First-principles data

Heusler LiAg2In in Fm-3m; DFT (PBEsol); cell length a: 6.506 angstrom; density: 8.140 g/cc; average nearest-neighbor distance ⟨dNN⟩: 2.817 angstrom; vs measured: a = 6.57 Å (290 K, X-ray powder diffraction)
SnSiO4 in F222, -2% biaxial strain in the (001) plane; DFT (PBE); cell length a: 5.076 angstrom; unit-cell edge length b: 9.964 angstrom; c lattice constant: 16.66 angstrom; density: 3.322 g/cc; average nearest-neighbor distance ⟨dNN⟩: 1.733 angstrom; smallest first-neighbour distance of oxygen: 1.621 angstrom
TiCoCu2 in Pmmm, +0.75% uniaxial strain along [100]; DFT (PBE); cell length a: 2.612 angstrom; unit-cell edge length b: 3.923 angstrom; c lattice constant: 4.897 angstrom; density: 7.740 g/cc; average nearest-neighbor distance ⟨dNN⟩: 2.402 angstrom; smallest first-neighbour distance of cobalt: 2.449 angstrom
CdZnSe2 in R3m, +1% biaxial strain in the (0001) plane; DFT (PBEsol); cell length a: 4.173 angstrom; c lattice constant: 20.30 angstrom; density: 5.464 g/cc; average nearest-neighbor distance ⟨dNN⟩: 2.497 angstrom; smallest first-neighbour distance of zinc: 2.436 angstrom; distance from Zn to its farthest first-shell neighbor: 2.511 angstrom
Rb5FeO4 in Pmn2_1; PBE+U; cell length a: 8.744 angstrom; unit-cell edge length b: 7.437 angstrom; c lattice constant: 7.188 angstrom
PtPd2NiSi4 in Pm; DFT (PBEsol); cell length a: 5.454 angstrom; unit-cell edge length b: 3.473 angstrom; c lattice constant: 5.906 angstrom; density: 8.595 g/cc; average nearest-neighbor distance ⟨dNN⟩: 2.374 angstrom; ∠(a, c) of the conventional cell: 90.25 deg
Al2PBi in P3m1; DFT (PBEsol); cell length a: 4.161 angstrom; c lattice constant: 20.57 angstrom; density: 4.748 g/cc; average nearest-neighbor distance ⟨dNN⟩: 2.483 angstrom; smallest first-neighbour distance of phosphorus: 2.366 angstrom; distance from P to its farthest first-shell neighbor: 2.488 angstrom
WMo3 in P4/mmm, +0.75% biaxial strain in the (001) plane; DFT (PBEsol); cell length a: 3.157 angstrom; c lattice constant: 6.241 angstrom; density: 12.59 g/cc; average nearest-neighbor distance ⟨dNN⟩: 2.723 angstrom; smallest first-neighbour distance of tungsten: 2.726 angstrom; distance from W to its farthest first-shell neighbor: 2.726 angstrom
WCl2Br2 in Cm, at 3 GPa; PBE+D3(BJ); cell length a: 11.46 angstrom; unit-cell edge length b: 6.546 angstrom; c lattice constant: 8.110 angstrom; density: 6.078 g/cc; average nearest-neighbor distance ⟨dNN⟩: 2.405 angstrom; mean distance d_avg of the 6 nearest atoms from the W site: 2.451 angstrom
SnGe in Pmma, -0.8% uniaxial strain along [100]; DFT (PBEsol); cell length a: 4.267 angstrom; unit-cell edge length b: 4.328 angstrom; c lattice constant: 6.174 angstrom; density: 5.573 g/cc; average nearest-neighbor distance ⟨dNN⟩: 2.586 angstrom; smallest first-neighbour distance of tin: 2.646 angstrom
Hf5ZrN6 in P2/m, -1% uniaxial strain along [010]; r2SCAN meta-GGA; cell length a: 5.563 angstrom; unit-cell edge length b: 3.162 angstrom; c lattice constant: 7.869 angstrom; density: 12.81 g/cc; average nearest-neighbor distance ⟨dNN⟩: 2.240 angstrom; smallest first-neighbour distance of nitrogen: 2.212 angstrom
Pb2TeS in R-3m, +1.5% biaxial strain in the (0001) plane; DFT (PBE); cell length a: 4.505 angstrom; c lattice constant: 21.42 angstrom; density: 7.596 g/cc; average nearest-neighbor distance ⟨dNN⟩: 3.106 angstrom; smallest first-neighbour distance of sulfur: 3.054 angstrom; distance from S to its farthest first-shell neighbor: 3.054 angstrom
TaW3S4Se4 in P3m1, -1% uniaxial strain along [1-100]; PBE+D3(BJ); cell length a: 3.230 angstrom; c lattice constant: 24.83 angstrom; density: 8.653 g/cc; average nearest-neighbor distance ⟨dNN⟩: 2.468 angstrom; smallest first-neighbour distance of tantalum: 2.447 angstrom; distance from Ta to its farthest first-shell neighbor: 2.456 angstrom
TaNb2N3 in P-62m; DFT (PBE); cell length a: 5.158 angstrom; c lattice constant: 5.585 angstrom; density: 10.55 g/cc; average nearest-neighbor distance ⟨dNN⟩: 2.208 angstrom
BaSrNbTiO6 in P4mm, +1.2% biaxial strain in the (001) plane; DFT (PBEsol); cell length a: 4.049 angstrom; c lattice constant: 7.936 angstrom; density: 5.892 g/cc; average nearest-neighbor distance ⟨dNN⟩: 2.149 angstrom; smallest first-neighbour distance of oxygen: 1.941 angstrom; distance from O to its farthest first-shell neighbor: 2.025 angstrom
B5NP4 in Cm, -3% uniaxial strain along [010]; DFT (PBEsol); cell length a: 10.21 angstrom; unit-cell edge length b: 2.993 angstrom; c lattice constant: 7.564 angstrom; density: 3.159 g/cc; average nearest-neighbor distance ⟨dNN⟩: 1.796 angstrom; smallest first-neighbour distance of phosphorus: 1.891 angstrom
cubic tin dioxide in Pa-3; DFT (PBE); cell length a: 5.175 angstrom; density: 7.223 g/cc; average nearest-neighbor distance ⟨dNN⟩: 2.113 angstrom; vs measured: SnO2 (tetragonal, P42/mnm): density = 7 g/cm³
CdHgTe2 in Pmc21, +2.4% uniaxial strain along [100]; r2SCAN meta-GGA; cell length a: 4.754 angstrom; unit-cell edge length b: 7.928 angstrom; c lattice constant: 7.577 angstrom; density: 6.608 g/cc; average nearest-neighbor distance ⟨dNN⟩: 2.841 angstrom; smallest first-neighbour distance of cadmium: 2.839 angstrom
LiGaTe2 (lithium gallium telluride) in R3m; DFT (PBEsol); cell length a: 4.336 angstrom; c lattice constant: 21.36 angstrom; density: 4.753 g/cc; average nearest-neighbor distance ⟨dNN⟩: 2.587 angstrom
WMoSi4 in Cmme, -2% biaxial strain in the (010) plane; DFT (PBEsol); cell length a: 4.436 angstrom; unit-cell edge length b: 7.893 angstrom; c lattice constant: 8.871 angstrom; density: 8.385 g/cc; average nearest-neighbor distance ⟨dNN⟩: 2.570 angstrom; smallest first-neighbour distance of tungsten: 2.576 angstrom
In3NSb2 in Immm, at 3 GPa; PBE+D3(BJ); cell length a: 3.245 angstrom; unit-cell edge length b: 5.360 angstrom; c lattice constant: 14.77 angstrom; density: 7.783 g/cc; average nearest-neighbor distance ⟨dNN⟩: 2.556 angstrom; smallest first-neighbour distance of indium: 2.278 angstrom
SiGe in Pmna, -3% biaxial strain in the (001) plane; r2SCAN meta-GGA; cell length a: 3.807 angstrom; unit-cell edge length b: 7.615 angstrom; c lattice constant: 5.664 angstrom; density: 4.074 g/cc; average nearest-neighbor distance ⟨dNN⟩: 2.352 angstrom; smallest first-neighbour distance of silicon: 2.331 angstrom
Ta2W2MoN5 in C2, at 8 GPa; DFT (PBEsol); cell length a: 6.366 angstrom; unit-cell edge length b: 4.954 angstrom; c lattice constant: 6.389 angstrom; density: 14.76 g/cc; average nearest-neighbor distance ⟨dNN⟩: 2.163 angstrom; smallest first-neighbour distance of nitrogen: 2.158 angstrom
NiCu in P-6m2, -1% biaxial strain in the (0001) plane; DFT (PBEsol) (remark: doubtful); cell length a: 2.450 angstrom; c lattice constant: 20.64 angstrom; density: 9.462 g/cc; average nearest-neighbor distance ⟨dNN⟩: 2.450 angstrom; smallest first-neighbour distance of copper: 2.450 angstrom; distance from Cu to its farthest first-shell neighbor: 2.545 angstrom